Computed values

* ordered In₀.₁₂₅Al₀.₈₇₅N (P3m1): HSE06@PBE calculated band-gap energy 2.6 eV
* CaTiO₃ (P4mm), in the unit cell of SrTiO₃: HSE06+D3(BJ) calculated band-gap energy 3.6 eV [lab value: unstrained CaTiO3 (perovskite, Pnma): band gap = 3.5 eV (approximate)]
* 51R-SiC, under uniaxial strain of +1.5% in the [0001] direction, other dimensions fixed: DFT (PBEsol) calculated band-gap energy 1.8 eV [lab value: unstrained SiC (2H, P63mc): band gap = 3.2 eV]
* BaNi2As2 (C2/m), -0.8% biaxial strain in the (001) plane: PBE+SOC calculated band-gap energy 0.0 eV [lab value: unstrained BaNi2As2 (C2/m): band gap = 0 eV (a metal, no gap)]
* Li₂TaVO₆ (R3): DFT (PBE) calculated band-gap energy 2.5 eV
* PbZnS2 (P3m1): PW91 calculated band-gap energy 0.9 eV
* SiO₂ (I4̄2d): r2SCAN+D3(BJ) calculated band-gap energy 6.7 eV [lab value: SiO2 (phase not stated): band gap = 8.95 eV]
* Ga3AlO6 (R3): PBE+D3(BJ) calculated band-gap energy 3.0 eV [lab value: Al0.5Ga1.5O3 (alloy, monoclinic beta, C2/m): band gap = 5.15 eV (film, XPS energy loss onset)]